Q: What does vdW-DF-cx give for Rb2BiSbO4 [C2, No. 5] (+1.5% uniaxial deformation along [100]) (remark: doubtful: it relaxed to a cell whose proportions differ from the given one's by over 8%)?
A: The volume per atom is 20.3 Å3/atom.

Q: What does PET-OMat-S (machine-learned potential) give for Ga3AlP2Sb2 [P3m1] (-1% uniaxial strain along [11-20])?
A: The volume per atom is 25.3 Å3/atom.

Q: What does MS2 give for rock-salt zirconium(IV) carbide [Fm-3m, No. 225] ((110)-plane biaxial strain: -3%)?
A: The volume per atom is 12.4 Å3/atom.
Measurements on unstrained ZrC (Fm-3m) find a volume of 12.98 Å³/atom (298 K, diffraction).

Task: estimate the GGA-PBEsol result for Pb2SrS3 [P-3m1, No. 164].
Answer: volume per atom 26.1 Å3/atom

Task: estimate the r²SCAN result for MgAl2SnO6 [R3, No. 146] ((0001)-plane biaxial strain: +1.5%).
Answer: volume per atom 9.9 Å3/atom

Task: estimate the rVV10 result for Sn4SiS4Se6 [P3m1, No. 156].
Answer: volume per atom 24.7 Å3/atom

Task: estimate the GGA-PBEsol result for MgCd3Zn2Se6 [P3m1, No. 156] ((11-20)-plane biaxial strain: +1.6%).
Answer: volume per atom 26.2 Å3/atom

Q: What does PET-OMat-S (machine-learned potential) give for BaAgSn [P4/nmm, No. 129]?
A: The volume per atom is 32.4 Å3/atom.

Task: estimate the rSCAN result for Ca3BeN2O [P4/mmm].
Answer: volume per atom 14.2 Å3/atom

Q: What does PET-MAD-S 1.6 (machine-learned potential) give for ZrCu2Sn [Fm-3m]?
A: The volume per atom is 16.4 Å3/atom.

Q: What does r²SCAN give for titanium orthosilicate (TiSiO4) [F-43m, No. 216]?
A: The volume per atom is 20.5 Å3/atom.

Task: estimate the r²SCAN result for BaSrCaB2O6 [Cm, No. 8].
Answer: volume per atom 13.2 Å3/atom

Q: What does r²SCAN give for zinc monoxide (ZnO) [P3m1, No. 156]?
A: The volume per atom is 11.8 Å3/atom.
As measured, ZnO (P63mc) has a volume of 11.90 Å³/atom (293 K, diffraction).

Q: What does GGA-PBEsol give for Pb3SSe2 [I4/mmm, No. 139]?
A: The volume per atom is 27.5 Å3/atom.

Q: What does r²SCAN give for hexagonal ZrP [P63/mmc]?
A: The volume per atom is 18.7 Å3/atom.
As measured, ZrP (Fm-3m) has a volume of 18.30 Å³/atom (diffraction).

Task: estimate the r²SCAN result for BeCdGeTe4 [I-4].
Answer: volume per atom 30.7 Å3/atom